First-principles data

Within GGA-PBEsol, AuY2Ge [Amm2, #38] is found to have a transverse speed of sound in a polycrystal of 2.390 km/s and an elastic Debye temperature of 278.8 K.

RuNaO3 [R-3c, #167] was studied in DFT-LDA, where its density of states within about 0.2 eV of the Fermi level equals 0.815 states/eV per atom and its largest spin moment on one atom equals 0.288 μB.

Within mBJ, TiSi4C5 [I-4, #82] (remark: doubtful) is found to have a hole mass (harmonic mean over directions) of 1.358 m_e.

Within GGA-PBEsol, YAu3P [P4mm] is found to have a bulk modulus of 129 GPa.

Co4NbTa3Ge4 [P-43m, #215] was studied in r2SCAN meta-GGA, where its energy of formation equals -0.49 eV/atom.

Within MACE-MPA-0 (machine-learned potential), SrGa2O4 (strontium gallate) [Fd-3m, #227] is found to have a volume of 13.1 Å³/atom. When SrGa2O4 (P21/c) is measured, the volume is 14.42 Å³/atom (diffraction).

Be5Se2Te3 [I-4m2, #119] was studied in GFN1-xTB (tight binding), where its lowest optical phonon at the zone centre (negative if imaginary) equals 83.56 cm⁻¹.

GaGe2Sb [I-42d] was studied in MACE-MPA-0 (machine-learned potential), where its volume equals 26.7 Å³/atom.

Within SevenNet-0 (machine-learned potential), Cd2ZnTe3 [P3m1] (-0.5% biaxial strain in the (0001) plane) is found to have an energy relative to the unstrained cell of 0.297 meV/atom and a mean in-plane stress, positive in tension of -0.275 GPa.

PbLi2I4 [C2/m, #12] was studied in AM05 (remark: doubtful: it includes the strain energy of another functional's geometry), where its energy of formation equals -1.02 eV/atom.

Within MS-B86bl, In4TeN3 [Pm-3m] (remark: doubtful: the cell and its end members may not have kept one structure) is found to have an energy of mixing from InTe and InN in the Fm-3m structure of 753.9 meV/atom.

Ru7Mo [Cmm2, #35] was studied in HSE06 hybrid DFT, where its calculated band gap equals 0.00 eV.